First-principles data

Formula, Symmetry, Case, experiment, Theory, Remark, Result
Ga5PSb4, Cm, -, -, mBEEF, doubtful: it includes the strain energy of another functional's geometry, formation energy -0.23 eV per atom
C15 Co2Nb, -, +2% biaxial strain in the (001) plane, -, hybrid DFT (HSE06), -, "density of states within about 0.2 eV of the Fermi level 0.905 states/eV per atom; energy relative to the unstrained cell 12.29 meV/atom; mean in-plane stress, positive in tension 7.909 GPa"
Br4ICl3, Imm2, -, -, DFT (LDA), -, formation energy -0.45 eV per atom
GaAlAuPt3Mg4, P1, -, -, DFT (r2SCAN), -, volume 17.7 Å³ per atom
HfHgO3, R-3c, -, -, hybrid DFT (HSE06), -, volume 13.0 Å³ per atom
Au3Ca2Si, R-3m, -, -, DFT (LDA), -, density of states within about 0.2 eV of the Fermi level 0.369 states/eV per atom
Ag3Au, P-6m2, -, -, MS-PBEl, -, formation energy -0.02 eV per atom
Al4AgSi, I4_1/amd, -, -, DFT (LDA), doubtful: it includes the strain energy of another functional's geometry, formation energy 0.01 eV per atom
Si7Ge9, P3m1, +0.8% uniaxial strain along [0001], -, hybrid DFT (HSE06), -, calculated band gap 0.74 eV
antiperovskite SnSr3O, -, -, -, DFT (r2SCAN), -, volume 27.3 Å³ per atom
BiIn6Ca3Sb2, C2/m, -, -, DFT-PBEsol, "doubtful: the k-mesh, or the interpolation on it, may be too coarse", highest zone-centre vibration of the computed cell 182.6 cm⁻¹
KBr3, P-1, -, -, r2SCAN+SOC, -, volume 38.3 Å³ per atom
AlGaInP3, Cmc2_1, -, -, PBE0, -, calculated smallest direct gap 2.769 eV
TiSi4TaC6, P3m1, "+2.4% biaxial strain in the (10-10) plane, other dimensions held", -, DFT-PBEsol, doubtful, phonon-limited resistivity at 300 K 155.0 μΩ cm
AlGaIn2P4, Cm, -3.6% biaxial strain in the (100) plane, "unstrained Al0.25Ga0.25In0.5P (alloy, F-43m): band gap = 2.25 eV (disordered alloy, at direct-indirect crossover composition)", M06, -, calculated band gap 2.28 eV
CaLaLuZn, I4/mmm, -, -, DFT-PBEsol, -, elastic constant C33 46.04 GPa; elastic constant C44 25.46 GPa; Poisson's ratio (Hill average) 0.234; longitudinal speed of sound in a polycrystal 3.265 km/s; transverse speed of sound in a polycrystal 1.924 km/s; elastic Debye temperature 206.0 K
Y2ZrScSn4, Cm, -, -, vdW-DF-cx, -, density of states within about 0.4 eV of the Fermi level 0.512 states/eV per atom; energy of mixing from YScSn2 and YZrSn2 in the Amm2 structure -2.228 meV/atom
HgBa3N2O, P4/mmm, -, -, hybrid DFT (HSE06), doubtful, hole mass (harmonic mean over directions) 0.658 m_e
FePS, P2_1/c, -, -, MACE-MPA-0 (machine-learned potential), -, lowest optical phonon at the zone centre (negative if imaginary) 149.4 cm⁻¹
M-TaYO4, -, at 1.5 GPa, -, hybrid DFT (HSE06), -, longest distance from O to its first shell of neighbours 1.941 Å; change in volume -0.900 %
Ti2YN3, I4/mmm, at 1.5 GPa, -, revTPSS, -, volume 11.2 Å³ per atom
Bi2Mn2Ba, I4/mmm, at 2 GPa, "Bi2Mn2Ba (ThCr2Si2-type, I4/mmm) at ambient pressure: ordered moment = 3.83 μB (single crystal, for Mn, 4 K, single-crystal neutron diffraction)", DFT (r2SCAN), -, largest spin moment on one atom 4.323 μB
TiSc2B6, P6/mmm, -, -, DFT (r2SCAN), -, density 3.916 g/cm³; mean distance to the nearest neighbour 2.004 Å; lattice constant a 5.381 Å; lattice constant c 3.427 Å; mean distance from the Ti site to its 12 nearest neighbours 2.461 Å
YLaO3, P-3m1, 2 + 2 superlattice, -, DFT-PBEsol, -, volume 14.6 Å³ per atom
Ba2BiTaO6, R-3, at 20 GPa, "Ba2BiTaO6 (R-3): band gap = 3.2 eV (film, 40 nm, optical absorption)", DFT-PBEsol, -, calculated band gap 2.03 eV
AgPtSc2, P4/mmm, -, -, PBEsol+SOC, doubtful, density of states within about 0.2 eV of the Fermi level 0.704 states/eV per atom
3R-InAgO2, -, -, "smallest direct gap = 3.0 eV (3-layer polytype, powder, diffuse reflectance)", QSGW, -, calculated smallest direct gap 3.415 eV
Sr3BaCl4I4, I4mm, on the lattice of BaSr3Cl4Br4, -, DFT (r2SCAN), -, mean distance to the nearest neighbour 3.094 Å; mean distance from the I site to its 10 nearest neighbours 3.510 Å
Ca2TaN3, C2/c, -, -, GW (G0W0@HSE06), -, calculated band gap 2.73 eV
NaCdIrH6, F-43m, -, -, DFT (r2SCAN), without LO-TO splitting, highest zone-center phonon 2140 cm⁻¹
CuNiZrSi2, I-4m2, -1.2% uniaxial strain along [100], -, DFT (r2SCAN), -, lattice constant c 9.952 Å; density 6.493 g/cm³; mean distance to the nearest neighbour 2.404 Å; shortest distance from Si to its first shell of neighbours 2.285 Å; longest distance from Si to its first shell of neighbours 2.311 Å; mean transverse strain 0.350 %
PtNi3Ge2, P4mm, -, -, PBEsol+DMFT, -, largest lasting moment of a d shell in the paramagnet 0.037 μB; largest instantaneous moment of a d shell 0.982 μB; mass enhancement of the quasiparticles 1.212